Zn5SeTe4 (space group Imm2) by DFT-PBEsol => harmonic mean of the directional hole effective masses 0.196 m0, Voigt–Reuss–Hill shear modulus 24.92 GPa, E$_{VRH}$ 64.56 GPa, Voigt-Reuss-Hill Poisson ratio ν$_{VRH}$ 0.295, polycrystalline longitudinal sound velocity 3.883 km s⁻¹
trigonal YAgS$_{2}$ (space group P-3m1) by PET-OMAD-S+D3(BJ) (machine-learned potential) => volume per atom 19.7 Å³ per atom
WTiMo2Te8 (space group Pmm2) by rVV10 => lowest q = 0 optical phonon frequency ν$_{opt}$ (minus sign if imaginary) 22.10 cm-1
PbZnSeTe (space group R3m) by DFT (r2SCAN) => formation energy -0.50 eV per atom
monoclinic Ga$_{4}$TeSe$_{2}$S (space group Cm) by r2SCAN+D3(BJ) => crystal density 4.887 g/cm³, average nearest-neighbor distance 2.436 Å, a-axis lattice constant 16.43 Å, lattice constant b 3.801 Å, unit cell dimension c 6.561 Å, cell angle beta (conventional cell) 98.32 deg
hexagonal Ba$_{2}$NiAgAs$_{2}$ (space group P-6m2) by PET-OMat-S (machine-learned potential) => C$_{44}$ 24.21 GPa, Voigt-Reuss-Hill Poisson ratio ν$_{VRH}$ 0.295, polycrystalline longitudinal sound velocity 3.654 km s⁻¹, polycrystalline transverse sound velocity 1.971 km s⁻¹, Θ$_{D}$ (elastic) 219.2 K
scheelite-type YVO$_{4}$ by r2SCAN0 => volume per atom 11.6 Å³ per atom [observed: YVO4 (I41/amd): volume 13.28 Å³/atom (diffraction)]
tetragonal ordered Sc$_{0.8}$Al$_{0.2}$N (space group I4/m) by PET-OMat-S (machine-learned potential) => formation energy -1.75 eV per atom